Computed values

SnAuPd (I4mm, #107) was studied in r²SCAN, where its lattice constant a equals 3.603 Å, its lattice constant c equals 8.445 Å, its density equals 12.79 g/cm³, its mean distance to the nearest neighbour equals 2.793 Å and its shortest distance between two atoms equals 2.775 Å.
Neutral Sn_i in SnPdTe4 (P2/m, #10) (24-atom simulation cell) was studied in r²SCAN, where its density of states within about 0.4 eV of the Fermi level equals 0.452 states/eV per atom.
A neutral Mn vacancy in Cu2MnSbS4 (I-42m) (32-atom cell) was studied in HSE, where its net spin moment of the cell equals 13.02 μB and its largest spin moment on one atom equals 4.429 μB.
Within vdW-DF-C09, Ca_Sr in PtMg11Sr (C2/m, #12) (1 of 4 replaced) is found to have a density of states within about 0.4 eV of the Fermi level of 0.486 states/eV per atom.
The (100) surface of AlSb (P42/mnm) (11.2 Å film) was studied in optPBE-vdW, where its ionization potential equals 5.14 eV. In the lab, AlSb (phase not stated) shows an ionisation energy of 5.22 eV (photothreshold).
Within r2SCAN+SOC, the (010) surface of In5PAs3Sb (Imm2) (8.7 Å film) (remark: doubtful: it includes the strain energy of another functional's geometry) is found to have a surface energy of 0.54 J/m².
Within HSE, Ge_P (3-fold site) in Zn2Cu2Ca3P4 (P-3m1, #164) (1 of 12 replaced) (remark: doubtful: it includes the strain energy of another functional's geometry) is found to have a substitution energy of 1.69 eV.
Al4GaBa2Si3 (P-4m2, #115) was studied in HSE (remark: doubtful), where its density of states within about 0.4 eV of the Fermi level equals 0.269 states/eV per atom.
Within GGA-PBEsol, a (0 1 0)-oriented surface of ZnNi2SrF8 (Cmmm, #65) (10.5 Å thick film) is found to have a surface energy of 0.37 J/m².
Within r²SCAN, Nb_Ta (8-fold site) in MoTa (I4/mmm, #139) (1 of 16 replaced) is found to have a density of states within about 0.4 eV of the Fermi level of 0.642 states/eV per atom.
The (110) surface of CaBi (P4/mmm) (13.1 Å film) was studied in HSE, where its work function equals 3.69 eV.
Within r2SCAN+D4, the (100) surface of AgHg2BSe4 (I-4) (8.6 Å film) (remark: doubtful: it includes the strain energy of another functional's geometry) is found to have a surface energy of 0.43 J/m².
Neutral V_Pd (5-fold site) in AlZn4Pd3La2 (P-4m2, #115) (30-atom simulation cell) was studied in HSE, where its density of states within about 0.4 eV of the Fermi level equals 0.450 states/eV per atom.
ordered PbSe0.5Te0.5 (Pmmn, #59) was studied in HSE12, where its calculated band gap equals 1.01 eV. In experiments on PbSe0.5Te0.5 (alloy, Fm-3m), the band gap is 0.3 eV (300 K, optical gap).
Zn_In (next to 4 As) in ordered InP0.5As0.5 (Pmn21, #31) (1 of 16 replaced) was studied in r²SCAN (remark: doubtful), where its substitution energy equals 0.69 eV.
Neutral Vac_N (next to 3 Ti, 1 V and 2 Zr) in VTi2ZrN4 (F222, #22) (32-atom simulation cell) was studied in r2SCAN+rVV10, where its density of states within about 0.4 eV of the Fermi level equals 0.376 states/eV per atom, its spin polarisation near the Fermi level equals -3.78 %, its net spin moment of the cell equals 1.496 μB and its largest spin moment on one atom equals 1.812 μB.
Within PET-MAD-S 1.6 (machine-learned potential), a (10-11)-oriented surface of AuPt2Sr6 (P-31m, #162) (9.5 Å thick film) is found to have a surface energy of 0.54 J/m².
A (1 1 0)-oriented surface of PtRh3 (P4/mmm, #123) (3.8 Å thick film) was studied in TASK (remark: doubtful), where its density of states within about 0.2 eV of the Fermi level equals 1.991 states/eV per atom.
Within r2SCAN+D3(BJ)-ATM, the (101) surface of tetragonal scheelite BiVO4 (I41/a) (14.0 Å film) is found to have an ionization potential of 6.24 eV.
NiRuTa2Si2 (R3m, #160) was studied in r²SCAN, where its lattice constant a equals 4.077 Å, its lattice constant c equals 19.95 Å, its density equals 10.02 g/cm³, its mean distance to the nearest neighbour equals 2.473 Å and its shortest distance between two atoms equals 2.448 Å.
Within r²SCAN, VTaZr2Ge2 (Immm, #71) is found to have a lattice constant a of 3.907 Å, a lattice constant b of 3.679 Å, a lattice constant c of 14.77 Å, a density of 8.755 g/cm³, a mean distance to the nearest neighbour of 2.702 Å and a mean distance from V to its 8 nearest neighbours of 2.674 Å.
Within GGA-PBEsol, ZnCuHf (P-62m, #189) is found to have a bulk modulus of 142 GPa.
Within GGA-PBEsol, a (11-20)-oriented surface of ordered Mg0.25Hg0.75S0.75Se0.25 (R3m, #160) (6.3 Å thick film) is found to have an electron affinity of 4.38 eV.
Within GGA-PBEsol, a (0 0 1)-oriented surface of SnAuSb (Pbca, #61) (13.1 Å thick film) is found to have a surface energy of 0.59 J/m².
A (1 1 0)-oriented surface of PdMoHf2 (Fm-3m, #225) (4.6 Å thick film) was studied in GGA-PBEsol (remark: doubtful), where its density of states within about 0.2 eV of the Fermi level equals 0.667 states/eV per atom.
A (1 1 0)-oriented surface of AlWTaTi (P4mm, #99) (9.2 Å thick film) was studied in r2SCAN+SOC, where its work function equals 4.87 eV.
Within LDA, Cu3Ir2 (R-3m, #166) is found to have a calculated band gap of 0.00 eV.
Ge_B (5-fold site) in magnesium tetraboride (Pnma, #62) (1 of 32 replaced) was studied in r²SCAN, where its lattice constant a equals 5.532 Å, its lattice constant b equals 4.483 Å, its lattice constant c equals 7.468 Å, its mean distance from the doped site to its 5 nearest neighbours equals 2.057 Å and its change in volume per atom equals 4.223 %.
Within GGA-PBEsol, Al_Ge in Ni2La2GeAs (P-6m2, #187) (1 of 4 replaced) is found to have a substitution energy of 1.27 eV.
Within rVV10, Er_Zr in ordered Zr0.5Ti0.5Se2 (P2/m, #10) (1 of 4 replaced) is found to have a lattice constant a of 6.035 Å, a lattice constant b of 3.738 Å, a lattice constant c of 6.505 Å, a mean distance from the doped site to its 6 nearest neighbours of 2.808 Å and a change in volume per atom of 0.896 %.
Within r²SCAN, a (0 1 0)-oriented surface of SnRh6Mg5 (Cmmm, #65) (19.7 Å thick film) is found to have a mean distance to the nearest neighbour of 2.664 Å, a distance between the film's outermost nuclei of 17.84 Å and a shortest distance between two atoms of 2.612 Å.
Within HSE, a (0 1 0)-oriented surface of LiSeAsS (Cm, #8) (7.9 Å thick film) is found to have an electron affinity of 4.42 eV.